DFT-HSE06 predicts that Sc$_{2}$CdO (R-3m, #166) has a computed bandgap of 0.00 eV.
HISS predicts that ordered Sr$_{0.5}$Ca$_{0.5}$GeO$_{3}$ (Pmma, #51) (superlattice, 2/2 stacking) has a computed bandgap of 3.73 eV.
DFT-r2SCAN gives FeAlAgCuS$_{4}$ (I-4, #82) (superlattice, 1/1 stacking) (remark: not the ground state) a computed bandgap of 0.15 eV.
DFT-PBEsol predicts that Y$_{5}$P (R-3m, #166) has a computed bandgap of 0.00 eV.
DFT-HSE06 predicts that Mo4Co2CuNi (Pmm2) (2 + 2 superlattice) has a computed bandgap of 0.00 eV.
DFT-PBEsol predicts that hcp Nb (P63/mmc) has a computed bandgap of 0.00 eV. As measured, Nb (Im-3m) has a band gap of 0 eV (a metal, no gap).
DFT-PBEsol gives TiO$_{2}$-II a computed bandgap of 2.62 eV. Experiment gives TiO2 (Pbcn) a band gap of 3.18 eV (powder, nanostructure, valence-loss EELS and UV-VIS diffuse reflectance).
DFT-r2SCAN predicts that PdSeS (P2$_{1}$2$_{1}$2$_{1}$, #19) has a computed bandgap of 0.00 eV. When PdSeS (PdS2 type) is measured, the band gap is 0.65 eV.
TPSS predicts that ST12 Ge has a computed bandgap of 0.34 eV.
DFT-PBEsol gives NbP$_{2}$ (C2/m, #12) a computed bandgap of 0.00 eV.
vdW-DF-cx predicts that Y$_{8}$ON (C2, #5) (superlattice, 1/1 stacking) has a computed bandgap of 0.00 eV.
DFT-HSE06 predicts that Mo$_{2}$SiP (P2$_{1}$/c, #14) (superlattice, 2/2 stacking) has a computed bandgap of 0.00 eV.
PBEsol+DMFT gives Pd4NiCu3 (P4/mmm) a computed bandgap of 0.00 eV.
DFT-PBEsol predicts that CuGeAsTe (R3m, #160) has a computed bandgap of 0.00 eV.
HISS gives SnTiZr$_{2}$S$_{2}$Se$_{6}$ (Cm, #8) (superlattice, 1/1 stacking) a computed bandgap of 0.85 eV.
revTPSS predicts that B82-Zr2Al (P63/mmc) has a computed bandgap of 0.00 eV. Experiment gives Zr2Al (phase not stated) a band gap of 0 eV (metallic, no gap).